Simulation summary

| Crystal | Space group | System | Theory | Volume [Å³ per atom] | expt. |
|---|---|---|---|---|---|
| α-NiMoO₄ | - | - | r2SCAN+U | 12.3 | - |
| ThGeS₄ | I4₁/a, no. 88 | - | r2SCAN+rVV10 | 22.4 | - |
| HgSe | Pmma, no. 51 | - | r2SCAN+rVV10 | 29.6 | HgSe (F-43m): volume = 28.07 Å³/atom (diffraction) |
| CuNb₃O₈ | Cmcm, no. 63 | - | r2SCAN meta-GGA | 16.6 | CuNb3O8 (P21/c): volume = 11.67 Å³/atom (diffraction) |
| HgCdBe₃Se₅ | C222₁, no. 20 | - | r2SCAN+rVV10 | 21.1 | - |
| Y₂Ru₂O₇ pyrochlore | - | - | r2SCAN meta-GGA | 11.9 | - |
| Ag | Pmmm | no spin | r2SCAN+rVV10 | 19.2 | Ag (Fm-3m): volume = 17.05 Å³/atom (293 K, diffraction) |
| HfZr₃O₈ | P4̄2m, no. 111 | - | r2SCAN meta-GGA | 11.2 | - |
| TiMo3C3 | Pm-3m | - | r2SCAN meta-GGA | 11.2 | - |
| CsNiGe₄As₆Te₁₈ | P3̄m1, no. 164 | - | r2SCAN+rVV10 | 36.5 | - |
| Zr3Co5Si | P-3m1 | - | DFT (PBEsol) | 13.3 | - |
| defect spinel Zn₂Ti₃O₈ | - | - | r2SCAN meta-GGA | 11.3 | - |
| Ti13B12 | Cmmm | - | r2SCAN meta-GGA | 11.4 | - |
| ScTaN₂ | P6₃/mmc, no. 194 | - | r2SCAN meta-GGA | 10.7 | - |
| Ac₂GaN₃ | P2₁/c, no. 14 | - | r2SCAN+rVV10 | 17.2 | - |
| Li₇CuGa₈Te₁₆ | P4̄, no. 81 | - | r2SCAN meta-GGA | 29.6 | - |
| KNbB₂O₆ | Cmc2₁, no. 36 | - | r2SCAN meta-GGA | 14.7 | - |
| GeSi₃C₄ | P6₃mc, no. 186 | - | r2SCAN meta-GGA | 10.7 | - |
| Mg₁₂Ni₂₃VO₃₆ | Cm, no. 8 | - | r2SCAN+U | 9.2 | - |
| Nb₃Ag | Pm3̄n, no. 223 | - | r2SCAN meta-GGA | 17.8 | - |
| Mg₃ScN₃ | R3̄, no. 148 | - | r2SCAN meta-GGA | 12.2 | - |
| LiTlZn2O4 | Pmn21 | - | r2SCAN+rVV10 | 12.5 | - |
| Pb₃Ti₂W₂O₁₃ | Fmm2, no. 42 | - | r2SCAN+rVV10 | 12.4 | - |
| Ge₂Si | P4̄2m, no. 111 | - | r2SCAN meta-GGA | 21.8 | - |
| LiCdZnTe₃ | P3̄m1, no. 164 | - | r2SCAN+rVV10 | 29.3 | - |
| Li₁₁Ti₂₄N₃₆ | Cmm2, no. 35 | - | r2SCAN meta-GGA | 9.4 | - |
| CsNaWOF₆ | Cmc2₁, no. 36 | - | r2SCAN meta-GGA | 16.1 | - |
| NiTi4Te8 | P3m1 | - | r2SCAN meta-GGA | 26.0 | - |
| Sb(N3)3 | R-3 | - | r2SCAN+rVV10 | 14.0 | - |
| NdSe2 | P21/c | - | r2SCAN+rVV10 | 24.8 | - |
| CsBaTa₃Ru₈In₂Sn₅ | Pmm2, no. 25 | - | r2SCAN meta-GGA | 23.4 | - |
| MgIn₃As₃Te | C2/m, no. 12 | - | r2SCAN+rVV10 | 29.3 | - |